* Cu$_{2}$P$_{2}$Zn (space group I4/mmm, tetragonal): MACE-MPA-0 (machine-learned potential) lowest optical phonon at the zone centre (negative if imaginary) -107.4 cm⁻¹
* alpha-quartz SiO2 (space group P3221), -1.2% uniaxial strain along [0001]: PBEsol (remark: without LO-TO splitting) highest zone-center phonon 1138 cm⁻¹; vs experiment: unstrained SiO2 (P3221): highest zone-centre phonon 1157 cm⁻¹ (1.5 K, infrared reflectivity fit)
* C$_{2}$SiSn (space group P-4m2, tetragonal), (110) biaxial strain, ε = +3%: MACE-MPA-0 (machine-learned potential) energy relative to the unstrained cell 17.09 meV/atom, mean in-plane stress, positive in tension 6.677 GPa
* WMoCuAl5 (space group P4/mmm), +1.5% biaxial strain in the (110) plane: EAM (force field) volume 16.5 Å³ per atom
* CoFeMn$_{2}$Ni$_{12}$ (space group Pmmm, orthorhombic): PET-OMat-S (machine-learned potential) formation energy -0.08 eV per atom
* GaBAsSb (space group R3m): LDA density of states within about 0.2 eV of the Fermi level 0.363 states/eV per atom, mean Fermi velocity 8.960 10⁵ m/s
* HfO$_{5}$W (space group Pmn2$_{1}$, orthorhombic): HSE06@PBE calculated smallest direct gap 2.383 eV
* Au5CuSn6 (space group P-3m1): PBEsol volume 21.8 Å³ per atom
* Hf2VC3 (space group P-3m1): PBEsol formation energy -0.79 eV per atom
* platinum disulfide (PtS$_{2}$) (space group P-3m1, trigonal), (0001) biaxial strain, ε = -1.6%: GFN1-xTB (tight binding) volume 16.0 Å³ per atom; vs experiment: unstrained PtS2 (P-3m1): volume 18.26 Å³/atom (diffraction)
* InBiSb4Se6Te3, sheet, +1.2% biaxial strain in its plane: PBEsol (remark: doubtful) electron affinity 4.83 eV
* MgO$_{2}$Pt (space group R-3m, rhombohedral): SevenNet-0 (machine-learned potential) volume 11.7 Å³ per atom